DFT results

r²SCAN run on Ba2SnPbOs2O12 (C2) finished: volume = 16.4 Å³ per atom
GGA-PBEsol run on Si3 Ti2 V1 (Amm2) finished: volume = 13.6 Å³ per atom
GGA-PBEsol run on B4 Mo1 V2 (Immm) finished: volume = 8.7 Å³ per atom
GGA-PBEsol run on Br1 Cl5 Rb2 Ti1 (I4mm) finished: volume = 28.2 Å³ per atom
r2SCAN+rVV10+SOC run on Bi2 In3 S6 Sb1 (Cm) finished: volume = 26.5 Å³ per atom
r²SCAN run on ordered Si0.375Ge0.625O2 (P1) finished: volume = 12.6 Å³ per atom
BEEF-vdW run on InS (C2/m) finished: volume = 29.2 Å³ per atom [observed: InS (Pnnm): volume 23.29 Å³/atom (diffraction)]
GGA-PBEsol run on Ge1 Se8 Si2 Sn1 (C2) finished: volume = 27.2 Å³ per atom
PET-OMat-S (machine-learned potential) run on Sr2Ca2Zn3 (R-3m) finished: volume = 31.6 Å³ per atom
SevenNet-0 (machine-learned potential) run on Ag1 Cu4 In4 Pd3 (P3m1) finished: volume = 16.4 Å³ per atom
SevenNet-l3i5 (machine-learned potential) run on Ni2Fe2Co2Pd (Pm) finished: volume = 12.0 Å³ per atom
rVV10 run on ZrSnS2Se2 (Pmn21) finished: volume = 25.4 Å³ per atom
r²SCAN run on Ho1 Mn2 Si2 (I4/mmm) finished: volume = 15.7 Å³ per atom [observed: volume 15.93 Å³/atom (diffraction)]
MACE-MPA-0 (machine-learned potential) run on CeO (Fm-3m) finished: volume = 15.5 Å³ per atom
GGA-PBEsol run on Ag3 Al2 Au1 Hg2 Sc8 (Cm) finished: volume = 19.7 Å³ per atom
rev-vdW-DF2 run on Ge2BiSb3Se8 (Pm) finished: volume = 26.4 Å³ per atom